Computed values

| Formula | Space group | measured | Functional | Cell volume per atom [Å^3/atom] |
|---|---|---|---|---|
| ordered HgTe0.25S0.75 | P-43m, #215 | - | PET-OMat-S+D3(BJ) (machine-learned potential) | 28.2 |
| zinc-blende ZnS | F-43m | volume = 19.78 Å³/atom (diffraction) | DFT-LDA | 19.0 |
| barium metaplumbate | Imma, #74 | volume = 15.44 Å³/atom (diffraction) | AM05 | 15.9 |
| PdPtSn8 | C222, #21 | - | r2SCAN meta-GGA | 24.1 |
| corundum-type indium sulfide | - | volume = 21.83 Å³/atom (diffraction) | GGA-PBE | 22.8 |
| AlGa3N2P2 | Pm | - | GGA-PBEsol | 15.0 |
| Ga2NP | R3m, #160 | - | GGA-PBE | 16.2 |
| half-Heusler ScAuSn | F-43m | volume = 22.04 Å³/atom (diffraction) | GGA-PBEsol | 22.0 |